Simulation summary

ZrN in P-3m1 by r2SCAN+rVV10 -> mean atomic volume 12.0 A^3/atom; vs experiment: ZrN (Fm-3m): volume 11.99 Å³/atom (diffraction)
SrSnSe2 in R-3m by r²SCAN -> static relative permittivity 68.6
Ni3ZnGa2 in P-3m1 by r²SCAN -> modulus of elasticity in shear 46.3 GPa, tensile modulus 128 GPa
Mo6IrGe in Pm-3 by r²SCAN -> heat of formation -0.14 eV/atom
KRuH3 in P63/mmc by r²SCAN -> mean atomic volume 13.8 A^3/atom
Li3GeSb3Te7 in R3m by r²SCAN -> heat of formation -0.43 eV/atom
PbTa2O6 in P4/mmm by r²SCAN -> density 8.86 g/cm3, E_hull (compound itself excluded from the hull) 36 meV per atom, cohesive energy per atom 6.71 eV/atom
ordered Hf0.5Zr0.5N in P63/mmc by linear response in r2SCAN -> EPC constant λ 0.11
K5CaGeO4(PO4) in P21 by HSE -> mean atomic volume 16.9 A^3/atom
YInTeSe in R3m, temperature: 300, bands: hse06, carriers: electrons, doping: 19 by perturbation theory (r2SCAN) -> high-frequency dielectric constant used as input to AMSET 9.5
body-centered cubic lithium metal by r²SCAN -> mean atomic volume 21.0 A^3/atom; vs experiment: volume 21.61 Å³/atom (293 K, diffraction)
Hg2CdZnSe4 in I-42m, temperature: 300 by r2SCAN+rVV10 -> phonon thermal conductivity κph in the direction where it is highest, from the Boltzmann equation with r2SCAN at 300 K 0.83 W/m-K, average lattice thermal conductivity κL at 300 K without isotope scattering (Boltzmann transport equation, r2SCAN) 0.72 W/m-K, 4ph scattering rate Γ_4ph normalised by the total rate for heat-carrying modes at 300 K (BTE with r2SCAN force constants) 43.4 %, MFP below which phonons contribute 50% of κ_lat at 300 K (r²SCAN, BTE) 6.1 nm, lattice thermal conductivity κa at 300 K from r2SCAN BTE calculations 0.83 W/m-K, component of the lattice thermal conductivity tensor along b at 300 K (DFT-r2SCAN, BTE) 0.83 W/m-K